Computed values

rhombohedral In3LuO8Sr2 in No. 166 by PBEsol (remark: without LO-TO splitting) -> highest zone-center phonon 577 cm-1
tetragonal Al4Co3Rh in No. 123 by MACE-MPA-0 (machine-learned potential) -> shear modulus (Hill average) 111.0 GPa, Young's modulus (Hill average) 279.3 GPa, elastic constant C11 315.6 GPa, elastic constant C12 129.1 GPa, elastic constant C13 135.8 GPa, elastic constant C33 298.8 GPa
hexagonal potassium aluminate (KAlO2) in No. 194 by PBEsol -> formation energy -2.44 eV/atom [observed: KAlO2 (Pbca): formation enthalpy = -1141 kJ/mol (298 K)]
GaSF in P3m1, at 1 GPa by HSE06+D3 -> volume 18.9 Å³/atom
Sc3VCo4 in P4/mmm by RPA@r²SCAN -> formation energy -0.22 eV/atom
cubic Lu2Ni2O7 in No. 227 by r2SCAN -> electron effective mass 0.84 m_e
monoclinic Ba2O10P2U in No. 12 by PBEsol -> volume 15.4 Å³/atom [observed: volume = 15.35 Å³/atom (293 K, diffraction)]
rhombohedral As2CuO6Pt in No. 146 by MACE-MPA-0 (machine-learned potential) -> shear modulus (Hill average) 10.06 GPa, Young's modulus (Hill average) 27.54 GPa, elastic constant C11 68.71 GPa, elastic constant C12 34.39 GPa, elastic constant C13 8.03 GPa, elastic constant C33 77.82 GPa
hexagonal GeN2Sc3 in No. 194, at a pressure of 1.5 GPa by SCAN+rVV10 -> density of states within about 0.4 eV of the Fermi level 0.194 states/eV per atom
As2S3 in P21/m by HSE06+BSE -> median energy of the optical transitions 2.572 eV
orthorhombic Co6HfSi6TaTi in No. 42 by r²SCAN+SOC -> density of states within about 0.4 eV of the Fermi level 0.485 states/eV per atom
LaMnGe in P4/nmm, +1% uniaxial strain along [001] by r2SCAN (remark: doubtful: it relaxed to a cell whose proportions differ from the given one's by over 8%) -> calculated band gap 0.00 eV
MnNi7 in Fm-3m by HSEsol -> volume 10.8 Å³/atom
hexagonal Al3Pt2U in No. 191 by LDA (remark: not the ground state) -> magnetic moment 0.27 μB/atom
HfCr3C2N2 in C2/m by HSE06 -> formation energy 0.07 eV/atom
KTlZn2P2 in P-3m1 by r2SCAN -> calculated smallest direct gap 1.520 eV
ZrVSe4 in P2/m by r²SCAN+rVV10 -> volume 23.0 Å³/atom
orthorhombic GaIn2N4Sb in No. 38 by PBEsol -> density of states within about 0.2 eV of the Fermi level 0.182 states/eV per atom
AgInSnTe4 in I-4 by MACE-MPA-0 (machine-learned potential) -> formation energy -0.26 eV/atom
tetragonal ordered SnS0.2Se0.6Te0.2 in No. 107, at a pressure of 0.5 GPa by HSE06 -> calculated smallest direct gap 0.231 eV
hexagonal MnTiZr6 in No. 187 by MACE-MPA-0 (machine-learned potential) -> lowest optical phonon at the zone centre (negative if imaginary) -27.04 cm⁻¹
rhombohedral Hf6NO in No. 148, at a pressure of 3 GPa by SevenNet-0 (machine-learned potential) -> volume 17.2 Å³/atom
monoclinic Ag2AuS2 in No. 12 by LDA -> density of states within about 0.2 eV of the Fermi level 0.147 states/eV per atom
monoclinic CrFe2P4Ru in No. 6 by PBEsol -> density of states within about 0.2 eV of the Fermi level 0.497 states/eV per atom, spin polarisation near the Fermi level -30.51 %, largest spin moment on one atom 0.676 μB